Computed values

At the PBE level, a (100)-oriented LiYAlSi2 surface [Imm2, #44] (8.1 Å slab) shows a workfunction of 3.77 eV. According to PET-OMat-S+D3(BJ) (machine-learned potential), MgCd2Se3 [P6_3mc, #186] has a mean atomic volume of 27.7 Å3/atom. At the LAK level, a (100)-oriented InScO3 surface [C2/m, #12] (11.5 Å slab) shows a calculated energy band gap of 2.59 eV. At the LDA level, Fe2PtNi [Pmmm, #47] (remark: doubtful: it includes the strain energy of another functional's geometry) shows a formation energy from the elements of -0.06 eV/atom. According to WC, the (10-10) surface of wurtzite InAs [P63mc] (7.5 Å film) has a calculated lowest direct band-gap energy E_dir of 0.921 eV. When InAs (wurtzite, P63mc) is measured, the band gap is 0.48 eV (nanostructure, 10 K, polarized photocurrent spectroscopy). At the PBE level, phosphorus incorporated on the silicon sublattice in Ge2Si [P2_1/m, #11] (site fraction 1/8) (remark: doubtful) shows a substitutional energy of 0.17 eV. At the r²SCAN level, a 2D slab of 1T-niobium disulphide (1-layer slab) shows a workfunction of 5.39 eV. At the PBE+D3(BJ) level, In2Al3P2As3 [R3m, #160] shows a calculated energy band gap of 0.95 eV. According to PET-OMat-S (machine-learned potential), a (010)-oriented Li2AgCl3 surface [Immm, #71] (5.2 Å slab) has a surface energy of 0.10 J/m^2. At the r²SCAN level, a neutral oxygen monovacancy (site 2 of 2) in CaPbMo2O8 [I-4, #82] (24-site supercell, all Δμ = 0 relative to the elemental phases) shows a formation energy E_f of 5.12 eV. According to PBE+D3(BJ), SbI3Cl7F [P1, #1] has an average distance between each F atom and its closest neighbour of 1.928 Å. According to r²SCAN, a (100)-oriented t-zirconium oxide surface (5.4 Å slab) has an EA of 1.94 eV. As measured, ZrO2 (phase not stated) has an electron affinity of 2.5 eV.